Crystal & Space group & Case & Method & Result & measured \\
\hline
orthorhombic HfSiO$_{4}$ & Ima2 & -1% uniaxial strain along [100] & AM05 & calculated smallest direct gap 4.902 eV & - \\
Ba2CoMoO6 & Fm-3m & at 4.5 GPa & LAK & density of states within about 0.2 eV of the Fermi level 0.457 states/eV per atom; spin polarisation near the Fermi level -100 %; largest spin moment on one atom 2.764 μB & Ba2CoMoO6 (Fm-3m) at ambient pressure: ordered moment 2 μB (for Co, 4 K, neutron diffraction) \\